DFT results

When Zn3BN3 (P4/mmm, no. 123) is calculated with SevenNet-l3i5 (machine-learned potential), the mean atomic volume is 10.7 Å³ per atom.
We ran EAM (force field) on FeCoNi3 (Imm2, no. 44) and found that its mean atomic volume is 11.1 Å³ per atom.
We ran HSE06 on PdAl2 (Fm-3m) (-1.5% biaxial strain in the (110) plane) and found that its mean atomic volume is 16.9 Å³ per atom.
When MoPd3Rh5 (Imm2, no. 44) is calculated with PBEsol, the mean atomic volume is 14.0 Å³ per atom.
When Ga7P4As3 (R3m, no. 160) is calculated with GFN1-xTB (tight binding), the mean atomic volume is 23.1 Å³ per atom.
We ran PBEsol on Y6NiGe2 (P-62m, no. 189) (-2% isotropic strain within the (10-10) plane) and found that its mean atomic volume is 23.5 Å³ per atom.
When Zr3GeO8 (I-42m, no. 121) is calculated with N12, the mean atomic volume is 10.7 Å³ per atom. Experiment gives Zr3GeO8 (I-42m) a volume of 10.91 Å³/atom (diffraction).
When C10H8Br2F2Sb2Pt (P-1, no. 2) (+2% isotropic strain within the (100) plane) is calculated with HSE06+D3, the mean atomic volume is 14.4 Å³ per atom.
We ran r²SCAN on ZrAgSn (I4/mmm, no. 139) and found that its mean atomic volume is 21.2 Å³ per atom.
We ran PBEsol on Zr6W (R-3, no. 148) and found that its mean atomic volume is 21.0 Å³ per atom.
We ran HSE06 on PbIn2SnO6 (R-3, no. 148) (at 6 GPa) and found that its mean atomic volume is 14.9 Å³ per atom.
When Ir3CuZn4 (Cmcm, no. 63) is calculated with PBEsol, the mean atomic volume is 13.2 Å³ per atom.
When iridium monophosphide (Pnma, no. 62) is calculated with SevenNet-0 (machine-learned potential) (remark: doubtful: it relaxed to a cell whose proportions differ from the given one's by over 8%), the mean atomic volume is 15.5 Å³ per atom.
We ran SOGGA11 on Pd3Al2Sn3 (R-3m, no. 166) and found that its mean atomic volume is 19.6 Å³ per atom.
When HfPdGa (P-62m, no. 189) is calculated with OFR2, the mean atomic volume is 16.7 Å³ per atom. Experiment gives HfPdGa (P-62c) a volume of 16.99 Å³/atom (293 K, diffraction).
We ran MACE-MPA-0+D3(BJ) (machine-learned potential) on CaSnCd2O4 (P1, no. 1) and found that its mean atomic volume is 16.6 Å³ per atom.